Computed values

Crystal  Space group  Method  Remark  Result  experiment
K4Na2Fe(HF2)3F6  P2  r2SCAN+U  -  site moments (Fe) 4.08 μB  -
K2Ge(OH)6  R-3  r²SCAN  -  electrons per atom (filled shells, O 2p) 5.1; band centre from the valence band top (filled shells, O 2p) -2.02 eV; electrons per atom (filled shells, H 1s) 0.3; band centre from the valence band top (filled shells, H 1s) -4.92 eV  -
Ba6Mg5Ag  Cmmm, no. 65  r²SCAN  metallic, and in good metals electrons carry most of the heat  bulk over shear modulus 1.79; longitudinal sound speed 2.91 km/s; transverse sound speed 1.65 km/s; mean sound speed 1.83 km/s; Debye temperature 159 K; minimum lattice thermal conductivity 0.29 W/(m K)  -
LiAlS3O6Cl4  Pnma, no. 62  r2SCAN+rVV10  -  gap slope with pressure 140 meV/GPa; calculated gap slope with log volume -1.75 eV; calculated least direct gap slope with log volume -1.67 eV; hydrostatic bulk modulus 12.5 GPa  -
NiInS2  Cc  HSE  -  calculated band gap 0.15 eV  -
TiMoB4  Immm, no. 71  r²SCAN  metallic, and in good metals electrons carry most of the heat  bulk over shear modulus 1.28; longitudinal sound speed 9.94 km/s; transverse sound speed 6.15 km/s; mean sound speed 6.78 km/s; Debye temperature 987 K; minimum lattice thermal conductivity 3.0 W/(m K)  -
Tl3BiNp2S6  C2/m  HSE  -  calculated band gap 1.42 eV  -
AlSnSbO6  P-31c, no. 163  r²SCAN  -  electron effective mass 0.28 m_e  -
MgAu2Ge  P21/m, no. 11  r²SCAN  -  resistivity times mean free path along worst axis 17.1 ×10⁻¹⁶ Ω m²  -
C4H12ClP  P63mc, no. 186  r2SCAN + SOC  -  valence spin splitting 15 meV; conduction spin splitting 0.00 meV  -
Ca3C3Cl2  Cmcm, no. 63  r²SCAN  -  bulk over shear modulus 2.31; longitudinal sound speed 6.21 km/s; transverse sound speed 3.25 km/s; mean sound speed 3.64 km/s; Debye temperature 410 K; minimum lattice thermal conductivity 1.0 W/(m K)  -
NiPt  Cmcm, no. 63  r²SCAN  -  magnetisation 0.59 T; spin polarisation at Fermi level -72 %  Ni0.5Pt0.5 (alloy, Fm-3m): saturation moment per atom = 0.22 μB (average moment per atom)
CsRbAgP  P21/m, no. 11  r2SCAN+rVV10  -  volume 32.1 Å³/atom  -
GdMgPd  P-62m  r²SCAN  -  unscreened plasma energy of free electrons 3.34 eV; least unscreened plasma energy over polarisations 2.84 eV; lowest plasmon 11.42 eV; plasmonic quality −ε1/ε2 at 633 nm 0.61; sunlight absorbed by an opaque piece 37 %; daylight through a 10 nm film 35 %  -
rubidium tetrafluoroaluminate  P4/mbm, no. 127  r²SCAN  -  elastic constant (C11) 107 GPa; elastic constant (C12) 29.3 GPa; elastic constant (C13) 24.9 GPa; elastic constant (C33) 93.8 GPa; elastic constant (C44) 24.2 GPa; elastic constant (C66) 72.1 GPa  -
GdB2C2  P4/mbm  r²SCAN  -  colour CIELAB (L*) 58; colour CIELAB (a*) 8; colour CIELAB (b*) 5; colour CIELAB (C*) 9  -